Computed values

Ag2PbSiTe4 (I-42m)
functional: HSE06
conduction-band effective mass: 0.72 m0

ScN (R3m)
functional: HSE06
computed VBM–CBM gap: 3.83 eV
experimental value: ScN (rock salt, Fm-3m): band gap 1.2 eV (ARPES)

YRu2AsSi (I4mm)
functional: r2SCAN
ρ0 × λ (∥ c): 9.901 10⁻¹⁶ Ω m²

Tl2H2I3Br (Fmm2)
functional: r2SCAN
remark: without LO-TO splitting
top zone-centre optical mode: 1256 cm^-1

In6AlN7 (I-4m2)
functional: r2SCAN
mass density: 6.544 g cm⁻³
average nearest-neighbour interatomic distance: 2.111 angstrom
lattice parameter a: 3.463 angstrom
c-axis length: 34.44 angstrom
average N-site bond length (4 nearest neighbors): 2.127 angstrom

InB3N4 (Pm)
functional: r2SCAN
conduction-band effective mass: 0.28 m0

Sc2Se3 (R-3c)
functional: revTPSS
enthalpy of formation: -1.76 eV/atom

KNa2Au3SbP (R3m)
functional: PBEsol
elastic tensor component C44: 16.98 GPa
Voigt-Reuss-Hill Poisson ratio ν_VRH: 0.307
longitudinal wave speed cL in a polycrystal: 2.671 km/s
speed of sound (shear waves, polycrystal): 1.410 km/s
Debye temperature from elastic constants: 162.1 K

Ba2LaRuO6 (P-1)
functional: SevenNet-l3i5+D3(BJ) (machine-learned potential)
remark: not the ground state; without LO-TO splitting
top zone-centre optical mode: 706 cm^-1

YNiInSi2 (I-4m2)
functional: MACE-MPA-0 (machine-learned potential)
cell volume per atom: 17.7 Å^3/atom

ordered Ta3Te0.5S1.5 (Amm2)
functional: vdW-DF3-opt2
remark: doubtful
ΔE_mix vs. I4/mmm Ta3Te2 and I4/mmm Ta3S2: -1.352 meV atom⁻¹

ZrCuGa (P-6m2)
functional: rev-vdW-DF2
density of states within about 0.4 eV of the Fermi energy: 0.518 states/eV per atom

TaRuIrCo (Pmmm)
functional: SevenNet-l3i5 (machine-learned potential)
isotropic shear modulus μ (Hill approximation): 67.95 GPa
Young's modulus E in the Hill approximation: 188.2 GPa
Voigt-Reuss-Hill Poisson ratio ν_VRH: 0.385
longitudinal wave speed cL in a polycrystal: 4.847 km/s
speed of sound (shear waves, polycrystal): 2.094 km/s
Debye temperature from elastic constants: 290.3 K

wurtzite InP, -2.4% equibiaxial strain in (11-20)
functional: GFN1-xTB (tight binding)
cell volume per atom: 26.0 Å^3/atom
experimental value: unstrained InP (F-43m): volume 25.03 Å³/atom (diffraction)

ordered Cd0.25Zn0.75Se0.75Te0.25 (Pmm2), -1.2% [010] uniaxial strain
functional: LDA
cell volume per atom: 24.4 Å^3/atom

ZrNi4Ag (F-43m), +2.4% biaxial strain in the (001) plane, other dimensions held
functional: LDA
density of states within about 0.2 eV of the Fermi energy: 0.738 states/eV per atom
energy difference ΔE with respect to the unstrained lattice: 22.70 meV atom⁻¹
average in-plane stress (σxx + σyy)/2 (tensile > 0): 11.46 GPa